* NiAl in C2/m, monoclinic: DFT-PBEsol cell volume per atom 12.6 Å^3/atom [measured: NiAl (Pm-3m): volume 11.96 Å³/atom (diffraction)]
* C7F5N in Pc, monoclinic: HISS (remark: doubtful) electron effective mass 8.20 m_e
* FeSi-type ruthenium monosilicide, +1.6% strain applied along the [110] axis: DFT-PBEsol energy relative to the unstrained structure 3.006 meV atom⁻¹, uniaxial stress (+ tensile, − compressive) 4.648 GPa
* BaPdC2O6 in R-3m: r2SCAN-L DOS near E_F (about ±0.2 eV) 0.251 states/eV per atom
* InBN2 in P3m1, trigonal: MGGAC electron effective mass 0.21 m_e
* Cu2NiIr in C2/m, monoclinic, +1% isotropic strain within the (100) plane: DFT-PBEsol cell volume per atom 12.0 Å^3/atom
* NiCo2HfO6 in R3, +1.6% biaxial strain in the (0001) plane: DFT-PBEsol cell volume per atom 9.6 Å^3/atom
* TaNi2Al2Ge in I4/mmm: DFT-PBEsol DOS near E_F (about ±0.4 eV) 0.332 states/eV per atom
* TiCu2MgSe4 in I-4, tetragonal: DFT (r2SCAN) (remark: doubtful) harmonic mean of the directional hole effective masses 1.141 m_e
* VWMoMn in P-43m: TASK computed energy gap 0.00 eV
* MoTiCN in R3m, rhombohedral: DFT-PBEsol enthalpy of formation -0.85 eV/atom
* SnInTi6 in Pmm2, orthorhombic: PBEsol+DMFT largest long-lived d-shell local moment in the paramagnetic state 0.259 μB, max. instantaneous d moment 1.693 μB, ratio of the quasiparticle effective mass to the band mass 1.287
* Co2ZrHfB6 in C2/m, monoclinic, in the HfTiCo2B6 lattice: DFT (r2SCAN) DOS near E_F (about ±0.4 eV) 0.195 states/eV per atom
* YNiSb in F-43m: GW (G0W0@PBE) computed minimum vertical band gap 1.652 eV
* LiLa2RuO6 in P21/c, +2% uniaxial strain along [100], other dimensions held: hybrid DFT (HSE06) computed energy gap 2.32 eV
* krypton (Kr) in Fm-3m, cubic, pressurized to 2 GPa: DFT (r2SCAN) median of the optical transition energies 13.38 eV